- BaMg3Ga2Ge2O10Cl2 (space group P-1): DFT-HSE06 HSE06 Fermi surface complexity factor for electrons 1, HSE06 electron effective mass along the lightest direction 0.35 m0, effective mass m* of electrons along the axis of largest mass from the HSE06 hybrid functional 0.42 m0, minimum vertical separation between the two lowest conduction bands near the CBM (HSE06) 0.29 eV, assured electron complexity factor (HSE06) 1, assured HSE06 electron DOS effective mass 0.37 m0
- MoSi63 (space group #215): DFT-r2SCAN bulk modulus B_0 96 GPa
- CaLaAl3S7 (space group #4): PBEsol ΔSCF, scaled to measurement estimated energy of the first Ce³⁺ 4f–5d absorption band 3.14 eV
- CsLaNb2O7 (space group #26): DFT-HSE06 calculated smallest direct band-gap energy E_g,dir 3.71 eV, ρ_calc 5.50 g cm⁻³
- ZnBe2N2 (space group R-3m), (10-11) surface: DFT-r2SCAN ionisation energy 4.45 eV
- SeO3 (space group #167): r2SCAN+rVV10 calculated band gap 1.25 eV
- RuTa2O6 (space group #136), (110) surface plane: DFT-r2SCAN vacuum work function 5.47 eV
- beta-CuAlO2: DFT-r2SCAN shear modulus of elasticity 44 GPa, modulus of elasticity 117 GPa
- Pt4Bi3Sb5 (space group P-1): DFT-r2SCAN bulk modulus B_0 104 GPa
- Sc6Nb3C8 (space group #2): DFT-r2SCAN cell volume per atom 12.8 Å³ per atom
- Fe2Co6Al17Ge3 (space group #38): DFT-r2SCAN ρ_calc 5.00 g cm⁻³, energy relative to competing phases 44 meV atom⁻¹, crystal binding energy relative to isolated atoms 4.24 eV/atom, density of states at the Fermi energy 0.19 per eV per atom
- rhombohedral Fe2(SO4)3: DFT-r2SCAN ρ_calc 3.02 g cm⁻³, energy relative to competing phases -176 meV atom⁻¹, crystal binding energy relative to isolated atoms 4.58 eV/atom; vs observed: density 3.097 g/cm³